First-principles data

cadmium lead oxide (CdPbO2) (P2_1/m, monoclinic) by MACE-MPA-0 (machine-learned potential) (remark: doubtful: it relaxed to a cell whose proportions differ from the given one's by over 8%) -> mean atomic volume 21 Å^3/atom
ordered Si0.5Ge2.5N4 (I-4, tetragonal), neutral Ge vacancy (site 1 of 2), 28-atom supercell, referenced to the pure elements by DFT-r2SCAN (remark: doubtful: it includes the strain energy of another functional's geometry) -> ΔEf 8.0 eV
ZrO2 (Pca21), N substituting for O (3-fold site), 1 in 16 by DFT-r2SCAN -> ΔE_sub 5.3 eV
Sb2OTe2 (C2/m, monoclinic), sheet, 2L by PBE+D3(BJ) -> conduction-band effective mass 1.10 m0
ordered In0.5Ga0.5S (R3m, rhombohedral) by PBE+D3(BJ) -> conduction-band effective mass 0.16 m0
Sb2Te3 (Pnma, orthorhombic), sheet, 2L by DFT (LDA) -> E_vac − E_CBM 4.1 eV
TaVSn2S6TeSe (P3m1) by rVV10 -> calculated E_gap 0.0 eV
rock salt ZnO(001) slab, 8.5 Å thick layer by DFT-PBEsol -> ionization potential 5.2 eV; vs experiment: ZnO (P63mc): ionisation energy 7.3 eV (n-type, photoelectric emission)
AsSbSTe2 (R3m, rhombohedral) by DFT-HSE06 (remark: doubtful: the k-points may have missed a band edge, or a crossing of bands) -> calculated maximum bandgap in the neighbourhood of the Fermi energy 0.394 eV, calculated E_LUMO − E_HOMO 0.394 eV
W2S3Te (Pmn21), sheet, 2 layers by PBE+D3(BJ) (remark: doubtful) -> E_vac − E_CBM 5.1 eV
CuSb2GaSe5 (P3m1, trigonal), sheet, 2L by DFT (LDA) -> electronic density of states near the Fermi level (within about 0.2 eV) 0.199 states/eV per atom
niobium sulfide (NbS) (P-6m2, hexagonal), (11-20) surface, 9.8 Å thick layer by MS2 -> vacuum work function 4.1 eV
eta-Zr4Ru2N, neutral O at an interstitial site, 28-atom supercell, referenced to the pure elements by LAK (remark: doubtful: it includes the strain energy of another functional's geometry) -> ΔEf -4.9 eV
ordered InSe0.5S0.5 (P3m1, trigonal), sheet, 1L nanosheet by DFT (LDA) (remark: doubtful) -> E_vac − E_CBM 4.8 eV
beta-InSe (P63/mmc), Cl substituting for Se, 1 in 16 by PET-OMat-S (machine-learned potential) (remark: doubtful: it includes the strain energy of another functional's geometry) -> ΔE_sub -0.1 eV
δ-WN(11-20) slab, 8.5 Å thick layer by DFT-PBE (remark: doubtful: it includes the strain energy of another functional's geometry) -> surface energy γ 1.6 J m-2
α-quartz GeO2 (P3221), (0001) surface, 7.6 Å film by DFT-r2SCAN -> surface energy γ 1.0 J m-2
beta-Li5AlO4(010) slab, 6.4 Å thick layer by PBE0@PBE -> E_vac − E_CBM 1.2 eV
CuPt-type GaAs0.5Sb0.5, neutral As vacancy, supercell of 28 atoms by PBE+D3 -> electronic density of states near the Fermi level (within about 0.4 eV) 0.234 states/eV per atom
ordered ZnSe0.25S0.75 (P-43m, cubic), neutral S vacancy, supercell of 32 atoms by r2SCAN+D4 -> calculated maximum bandgap in the neighbourhood of the Fermi energy 2.200 eV, calculated E_LUMO − E_HOMO 2.200 eV
potassium thallium bismuth sulfide (KTl2Bi3S6) (C2/m, monoclinic) by DFT-PBEsol (remark: doubtful: it relaxed to a cell whose proportions differ from the given one's by over 8%) -> mean atomic volume 26 Å^3/atom
Fe2Ni2Tl2TeS3 (C2, monoclinic) by DFT-PBEsol (remark: not the ground state) -> mean atomic volume 19 Å^3/atom
magnesium cadmium zinc oxide (Mg2CdZnO4) (P4mm, tetragonal), (110) surface, 6.6 Å thick layer by HSE06@PBE -> E_vac − E_CBM 3.6 eV
Hf2ZrC3 (Immm) by PET-OMat-S (machine-learned potential) -> formation energy per atom -1.0 eV atom⁻¹
YBi2SbS6 (Cm, monoclinic), sheet, 1L nanosheet by r2SCAN+rVV10 (remark: doubtful) -> ionization potential 6.1 eV
MoSTe (Pm, monoclinic), Bi substituting for Te (site 2 of 4), doped with 25% bismuth by LAK -> electronic density of states near the Fermi level (within about 0.4 eV) 0.409 states/eV per atom
ordered PdTe0.25Se1.75 (R3, rhombohedral) by DFT (LDA) -> mean atomic volume 19 Å^3/atom
Rh(110) slab, 13.4 Å thick layer by DFT-PBE -> vacuum work function 4.4 eV; vs experiment: work function 4.8 eV ((110) face)
lithium palladium antimonide (LiPd2Sb) (Fm-3m, cubic), (110) surface, 4.5 Å thick layer by DFT-PBE -> average nearest-neighbor distance 2.664 Å, extent of the slab's atomic coordinates along the surface normal 2.780 Å, closest atom–atom distance 2.655 Å
Fe2CoNi (P4/mmm), (110) surface, 8.1 Å film by DFT (LDA) (remark: doubtful: the cells may differ in a second way, such as a distortion that only some of them made, so their differences needn't come from the stated change) -> electronic density of states near the Fermi level (within about 0.2 eV) 0.988 states/eV per atom, DOS spin polarization near EF -53.47 %, highest spin magnetic moment among all atomic sites 2.737 μB
ordered In0.5Ga0.5Se, Pb substituting for In in a sheet, site fraction 1/9 by DFT-HSE06 -> calculated maximum bandgap in the neighbourhood of the Fermi energy 1.122 eV, calculated E_LUMO − E_HOMO 0.380 eV, highest spin magnetic moment among all atomic sites 0.199 μB
ordered MgS0.75Te0.25 (Pm, monoclinic), Bi substituting for Te (site 2 of 2), site fraction 1/4 by PBE0 (remark: doubtful) -> calculated maximum bandgap in the neighbourhood of the Fermi energy 1.203 eV, total spin moment per cell 0.000 μB, highest spin magnetic moment among all atomic sites 0.000 μB